{"formula": "AgCd", "sg": "Fd-3m, no. 227", "lab value": "AgCd (Pm-3m): band gap = 0 eV (metallic, no gap)", "xc": "r2SCAN", "theoretical band gap [eV]": 0.0}
{"formula": "Ba2ZnBi2", "sg": "Ibam, no. 72", "case": "under biaxial strain of -1.5% in the (010) plane", "xc": "HSE06@PBE", "remark": "doubtful: the step to a band edge, which was taken from another method's bands, may not hold here", "theoretical band gap [eV]": 0.5}
{"formula": "SiO2", "sg": "Ima2, no. 46", "case": "under biaxial strain of +0.75% in the (100) plane", "lab value": "unstrained SiO2 (phase not stated): band gap = 9.0 eV (300 K)", "xc": "PBE", "theoretical band gap [eV]": 5.7}
{"formula": "TiW2N3", "sg": "I4/mmm, no. 139", "case": "fixed ZrW2N3 cell", "xc": "PBE", "theoretical band gap [eV]": 0.0}
{"formula": "CdZnGeO4", "sg": "Pmma", "case": "on the lattice of CdZnSnO4", "xc": "PBE", "theoretical band gap [eV]": 0.3}
{"formula": "4H-ZnS", "sg": "P63mc", "case": "+1.5% biaxial strain in the (0001) plane, other dimensions held", "lab value": "unstrained ZnS (4H, P63mc): band gap = 3.85 eV", "xc": "LDA", "theoretical band gap [eV]": 2.0}
{"formula": "Cd3PbTe4", "sg": "Amm2, no. 38", "xc": "PBEsol+D3(BJ)", "remark": "doubtful: the gap is so narrow that the bands may be crossed or inverted", "theoretical band gap [eV]": 0.0}
{"formula": "ordered NiP0.5As0.5", "sg": "Amm2, no. 38", "case": "Amm2 site ordering, fraction of unlike pairs = 39%", "xc": "PBEsol", "theoretical band gap [eV]": 0.0}
{"formula": "BaCaTiNbO6", "sg": "P4mm", "case": "at 15 GPa", "xc": "PBEsol", "theoretical band gap [eV]": 0.0}
{"formula": "Al6PAs5", "sg": "Pm", "case": "-4.5% biaxial strain in the (001) plane, other dimensions held", "xc": "rSCAN", "theoretical band gap [eV]": 1.3}
{"formula": "SrZrPd2Bi2", "sg": "R3m, no. 160", "case": "uniaxial strain ε = +1% along [1-100]", "xc": "PBEsol", "theoretical band gap [eV]": 0.0}
{"formula": "Mg2ZnO3", "sg": "P-3m1, no. 164", "case": "uniaxial strain ∥ [0001]: -1.5%, transverse dimensions constant", "xc": "WC", "theoretical band gap [eV]": 3.2}
{"formula": "zinc-blende AlP", "sg": "F-43m, no. 216", "lab value": "band gap = 2.43 eV", "xc": "GW (G0W0@PBE)", "theoretical band gap [eV]": 2.4}
{"formula": "Ba4ZrTiSn2O12", "sg": "I4/mmm, no. 139", "case": "+2% biaxial strain parallel to (100), zero out-of-plane strain", "xc": "r2SCANh", "theoretical band gap [eV]": 3.1}
{"formula": "ordered Mg0.75Zn0.25O", "sg": "Pm-3m, no. 221", "case": "sheared by +2.25% between the [001] and [110] axes", "xc": "GW (G0W0@PBEsol)", "theoretical band gap [eV]": 4.5}
{"formula": "ZnTe", "sg": "F-43m, no. 216", "lab value": "band gap = 2.25 eV (sphalerite, at Γ)", "xc": "BLYP+D3", "theoretical band gap [eV]": 1.1}
{"formula": "AlCl3", "case": "two-dimensional structure", "xc": "r2SCANh", "theoretical band gap [eV]": 7.0}
{"formula": "WHfS3Se", "sg": "P3m1, no. 156", "xc": "LDA", "theoretical band gap [eV]": 0.0}
{"formula": "Al2B2N3As", "sg": "P-6m2, no. 187", "xc": "HSEsol", "theoretical band gap [eV]": 0.0}
{"formula": "BeSiN2", "sg": "P-6m2", "xc": "WC", "theoretical band gap [eV]": 0.0}
{"formula": "BaPbF2Cl2", "sg": "R-3m", "xc": "HSE06@PBE", "theoretical band gap [eV]": 5.2}
{"formula": "SrMgO2", "sg": "R-3m", "xc": "HSE06@PBE", "theoretical band gap [eV]": 5.4}
{"formula": "NaSbF6", "sg": "Fm-3m, no. 225", "xc": "rev-vdW-DF2", "theoretical band gap [eV]": 4.2}
{"formula": "wurtzite AlSb", "case": "-4.5% biaxial strain parallel to (0001), zero out-of-plane strain", "lab value": "unstrained AlSb (phase not stated): band gap = 1.6 eV (indirect, conduction minimum near X)", "xc": "HSE06@PBE", "theoretical band gap [eV]": 1.4}
{"formula": "MnS2", "sg": "Pnma, no. 62", "case": "under biaxial strain of +0.8% in the (001) plane", "lab value": "unstrained MnS2 (Pa-3): band gap = 2.0 eV (approximate value quoted from Zhou et al.)", "xc": "PBEsol", "theoretical band gap [eV]": 0.0}
{"formula": "Lu4Ti3O12", "sg": "R-3, no. 148", "case": "under biaxial strain of -2% in the (0001) plane", "xc": "r2SCAN", "theoretical band gap [eV]": 3.5}
{"formula": "BiSbSTe2", "sg": "Pm, no. 6", "xc": "PBEsol", "theoretical band gap [eV]": 0.2}
{"formula": "ordered Mg0.25Zn0.75O", "sg": "P3m1, no. 156", "case": "+2% biaxial strain parallel to (0001), zero out-of-plane strain", "lab value": "Mg0.25Zn0.75O (alloy, P63mc): band gap = 3.83 eV (film, optical absorption)", "xc": "HSE06@PBE", "theoretical band gap [eV]": 2.9}
{"formula": "TaVO5", "sg": "P2/m, no. 10", "xc": "PBEsol+U", "theoretical band gap [eV]": 0.3}
{"formula": "ordered Hf0.75Zr0.25O2", "sg": "P1, no. 1", "case": "under biaxial strain of +0.5% in the (001) plane", "xc": "GLLB-SC", "theoretical band gap [eV]": 7.2}
{"formula": "Mg2CdZnO4", "sg": "P4/mmm, no. 123", "case": "under biaxial strain of -0.5% in the (100) plane", "xc": "HSE06@PBE", "theoretical band gap [eV]": 1.6}
{"formula": "VNbSi2", "sg": "Pmmm, no. 47", "xc": "PBEsol", "theoretical band gap [eV]": 0.0}